Computed values

* KF (space group Fm-3m): PBE+D3 compression modulus 32 GPa; vs experimental value: bulk modulus 31.8 GPa (cubic, single crystal, 295 K, derived from single-crystal elastic constants)
* O'3-NaNiO2 (space group C2/m): PBEsol, Reuss's bound at 300 K, on the crystal relaxed again in that compression modulus 113 GPa; vs experimental value: bulk modulus 119.6 GPa (monoclinic Jahn-Teller distorted layered, 290 K, high-pressure neutron powder diffraction)
* galenobismutite (PbBi2S4): RPBE (remark: it relaxed far from the starting structure) compression modulus 19 GPa; vs experimental value: bulk modulus 43.9 GPa (galenobismutite, single crystal, single-crystal X-ray diffraction)
* monoclinic As2Te3: BEEF-vdW, Reuss's bound, as under hydrostatic pressure compression modulus 14 GPa; vs experimental value: bulk modulus 24 GPa (powder, high-pressure X-ray diffraction)
* NH4Cl (space group P-43m): HSE06+D3 compression modulus 27 GPa; vs experimental value: NH4Cl (solid, Pm-3m): bulk modulus 19.7 GPa
* rock-salt LaS (space group Fm-3m): revPBE+D3 compression modulus 88 GPa; vs experimental value: bulk modulus 83 GPa (fcc)
* rock-salt YbSe (space group Fm-3m): rev-vdW-DF2 compression modulus 56 GPa; vs experimental value: bulk modulus 61 GPa
* Cr2GeC MAX phase: rev-vdW-DF2 compression modulus 194 GPa; vs experimental value: bulk modulus 169 GPa (anvil cell compression)
* EuF2 (space group Fm-3m, cubic): PBEsol, Reuss's bound at 300 K, on the crystal relaxed again in that compression modulus 70 GPa; vs experimental value: bulk modulus 64.4 GPa (fluorite, single crystal, 300 K, adiabatic, from single-crystal constants, ultrasonic pulse)
* D03 Fe3Ga (space group Fm-3m, cubic): vdW-DF3-opt2 compression modulus 189 GPa
* PbBrF (space group P4/nmm): r2SCANh, Reuss's bound, as under hydrostatic pressure compression modulus 33 GPa
* gamma-CuBr: OFR2 compression modulus 57 GPa; vs experimental value: bulk modulus 36.6 GPa (powder, high-pressure neutron diffraction)
* Mg2Pb (space group Fm-3m, cubic): RPBE compression modulus 32 GPa; vs experimental value: bulk modulus 38.6 GPa
* WB4 (space group P6_3/mmc, hexagonal): GGA-PBEsol compression modulus 308 GPa; vs experimental value: WB4 (hexagonal hP10, P63/mmc): bulk modulus 262.5 GPa (single crystal, 295 K, single-crystal X-ray diffraction under pressure to 54 GPa)
* rock-salt AgCl: r2SCAN0 compression modulus 48 GPa; vs experimental value: bulk modulus 44.19 GPa (rock salt, single crystal, 293 K, adiabatic, ultrasonic pulse)
* cubic ThO2: vdW-DF3-opt2 compression modulus 197 GPa; vs experimental value: bulk modulus 193 GPa (298 K)
* hcp Cd (space group P63/mmc): B3LYP compression modulus 32 GPa; vs experimental value: bulk modulus 46.7 GPa (hcp)
* NaCl-type BaO: r2SCAN+D3 compression modulus 78 GPa; vs experimental value: bulk modulus 69 GPa (NaCl type, mean cation polyhedral modulus, equals crystal's by symmetry)
* rock-salt LaTe (space group Fm-3m, cubic): GGA-PBE compression modulus 55 GPa; vs experimental value: bulk modulus 60.6 GPa
* rhombohedral Sb (space group R-3m, rhombohedral): r²SCAN compression modulus 34 GPa; vs experimental value: bulk modulus 39.7 GPa (298 K, high-pressure X-ray diffraction)
* layered LiCoO2: vdW-DF2 compression modulus 135 GPa; vs experimental value: bulk modulus 149 GPa
* CaTi2O4-type MgCr2O4: PBEsol, Reuss's bound at 300 K, on the crystal relaxed again in that compression modulus 190 GPa; vs experimental value: bulk modulus 185.4 GPa (with its pressure derivative fixed at 4, by x-ray diffraction under pressure)
* skutterudite RhSb3: r²SCAN compression modulus 98 GPa; vs experimental value: bulk modulus 95 GPa (skutterudite)
* Fe2SiO4 (space group Pnma): r2SCANh compression modulus 144 GPa; vs experimental value: bulk modulus 137.9 GPa (ultrasonic resonance)